Simulation summary

V2CuSn (P4/mmm) | DFT (r2SCAN) | volume: 15.3 Å³/atom
In2NbO5 (P63/mmc) | DFT (r2SCAN) | volume: 14.7 Å³/atom
H3O2Fe2As3F20 (C2/m) | r2SCAN+U+rVV10 | volume: 13.3 Å³/atom
Co4Nb5Ge (C2/m) | DFT (r2SCAN) | volume: 14.6 Å³/atom
Re4La2SrO12 (R3) | hybrid DFT (HSE06) | volume: 13.4 Å³/atom
Fe2Mg2O5 (P-3m1) | DFT (r2SCAN) | volume: 10.9 Å³/atom
MoMnO4 (Cmcm) | DFT (r2SCAN) | volume: 13.8 Å³/atom; vs experiment: MoMnO4 (C2/m): volume 14.23 Å³/atom (diffraction)
BaAg2MnO6 (P-1) | DFT (r2SCAN) | volume: 14.7 Å³/atom
Ru2Nb2MgSe8 (C2/m), spin-restricted | r2SCAN+rVV10 | volume: 21.6 Å³/atom
V2LiC21S4 (P1) | DFT (r2SCAN) | volume: 11.4 Å³/atom
CoTa2S6 (P-1) | r2SCAN+rVV10 | volume: 20.6 Å³/atom
Gd2VO5 (P21/c) | r2SCAN+U | volume: 14.1 Å³/atom
SmS (Fm-3m) | DFT (PBEsol) | volume: 21.8 Å³/atom; vs experiment: volume 23.15 Å³/atom (diffraction)
Mn2Li6ON2S (P4mm) | DFT (r2SCAN) | volume: 10.7 Å³/atom
OsPdS3 (Pca21) | r2SCAN+rVV10 | volume: 15.5 Å³/atom
Cr5LiSi8O24 (P-1) | r2SCAN+U+rVV10 | volume: 11.4 Å³/atom
ZrCa2O3 (R-3) | DFT (r2SCAN) | volume: 13.7 Å³/atom
NaCl-type ScSb | DFT (PBEsol) | volume: 24.4 Å³/atom; vs experiment: volume 24.87 Å³/atom (diffraction)
ScSbN (P4mm) | r2SCAN+rVV10 | volume: 17.6 Å³/atom
Zn2Mg3O5 (Cmcm) | DFT (r2SCAN) | volume: 11.1 Å³/atom
InCo6N3 (P4mm) | DFT (r2SCAN) | volume: 16.1 Å³/atom
Ni4SrSi (P42/mnm) | DFT (r2SCAN) | volume: 15.3 Å³/atom
Ta7Ge4 (C2/m) | DFT (r2SCAN) | volume: 16.7 Å³/atom
Ti2OSe2 (P21/m) | r2SCAN+rVV10 | volume: 18.1 Å³/atom
Sn3CaSe4 (Pm-3m) | r2SCAN+rVV10 | volume: 26.6 Å³/atom
AcSbS3 (I4/mcm) | r2SCAN+rVV10 | volume: 25.8 Å³/atom
IrNi2Mg2Li3O8 (Cmm2) | r2SCAN+U | volume: 9.1 Å³/atom
IrBi2O7 (P21/c) | r2SCAN+rVV10 | volume: 13.3 Å³/atom
Ta3TiN6 (C2/m) | DFT (r2SCAN) | volume: 11.9 Å³/atom
AlAg3Ge2 (Pmma) | DFT (r2SCAN) | volume: 18.9 Å³/atom
Rb2ScSbSe4 (R-3m) | vdW-DF3-opt2 | volume: 28.7 Å³/atom
ZrNiZnO5 (Cc) | r2SCAN+U | volume: 10.3 Å³/atom